ZrSn$_{3}$GeC$_{3}$ (space group R3m, rhombohedral) by PET-MAD-S 1.6 (machine-learned potential) -> shear modulus (Hill average) 40.26 GPa, Young's modulus (Hill average) 107.3 GPa, highest zone-centre vibration of the computed cell 614.4 cm⁻¹, energy of mixing from Sn4GeC3 and Zr4GeC3 in the P-43m structure 41.30 meV/atom
MnC2O6 (space group P21/c, No. 14), isolated sheet, 1 layer thick by LDA+U -> ionization energy 8.62 eV
TaW3Se8 (space group Pmm2) by GFN1-xTB (tight binding) -> bulk modulus 56 GPa
hexagonal La$_{2}$O$_{3}$ (space group P$\bar{3}$m1, trigonal), neutral missing O atom (6-fold site), 30-atom cell by HSE06@PBE -> theoretical widest gap near the Fermi level 4.038 eV, theoretical gap between filled and empty levels 1.140 eV; vs experiment: undoped La2O3 (P-3m1): band gap = 5.4 eV (single crystal, optical absorption edge)
HfTiGe2Si2 (space group F222), (110) surface, 8.6 Å film by optB88-vdW -> work function 4.00 eV
ordered In$_{0.25}$Ga$_{0.25}$Al$_{0.5}$N (11$\bar{2}$0) (space group P3m1, trigonal), 6.5 Å film by LDA (remark: doubtful: it includes the strain energy of another functional's geometry) -> surface energy 1.80 J/m2
ordered Ga$_{0.2}$Al$_{0.8}$As (space group Imm2, orthorhombic), neutral missing As atom (next to 4 Al), 30-atom cell by PBE+D4 (remark: doubtful: the moment doesn't fit the electron count, so bands are partly filled on this k-mesh) -> net spin moment of the cell 0.889 μB, largest spin moment on one atom 0.231 μB
CsCl-type CoFe, neutral antisite Co on the Fe sublattice, 32-atom cell by PBEsol -> density of states within about 0.4 eV of the Fermi level 0.776 states/eV per atom, spin polarisation near the Fermi level -59.48 %, net spin moment of the cell 71.46 μB, largest spin moment on one atom 2.785 μB